[r2SCANh] ZnAlSbTe in R3m, #160, neutral missing Te atom (VTe): change in net magnetic moment per vacancy = 0.00 μ_B
[HSE06] ErBiO3 in R3c, #161 (remark: 4f levels left out): calculated minimum direct band gap = 4.41 eV
[r2SCAN] Zr4PTe5 in C2/m, #12: E_form = -1.2 eV atom⁻¹
[LDA] GaZr6N3 in P21/m: shear modulus of elasticity = 80 GPa, Young's modulus (Y) = 207 GPa
[r2SCAN] Zr35Ti36FeAl36 in R-3m, #166: E_form = -0.4 eV atom⁻¹
[r2SCAN] MnSn4 in I4/mmm, #139: shear modulus of elasticity = 26 GPa, Young's modulus (Y) = 67 GPa
[HSE06+D3] monoclinic bismuth trioxide: calculated band gap = 3.3 eV [observed: band gap = 2.8 eV (α, monoclinic)]
[r2SCAN] K2NiF4-type dibarium stannate: ε∞ = 3.99, lowest optical phonon frequency ω_opt(Γ) = 91 cm^-1, max. Gamma-point phonon frequency (incl. LO/TO splitting) = 665 cm^-1
[r2SCAN] La2ZnO4 in Pnma, #62: theoretical density = 5.61 g/cm³, formation energy with respect to competing phases = 37 meV atom⁻¹, E_coh per atom = 6.02 eV atom⁻¹
[r2SCAN] Chevrel-phase Mo3Se4: average volume per atom = 22 Å³/atom [observed: volume = 21.06 Å³/atom (diffraction)]
[r2SCAN] BaTi2O5 (BT2) in C2, #5: shear modulus of elasticity = 70 GPa, Young's modulus (Y) = 180 GPa
[r2SCAN] ilmenite-type calcium metastannate(01-12) surface: ionisation energy I at the semilocal level = 6.17 eV, depth of the conduction band minimum below the vacuum level in semilocal DFT = 2.33 eV [observed: CaSnO3 (Pnma): ionisation energy = 8.305 eV (film, 12 nm, in situ UPS)]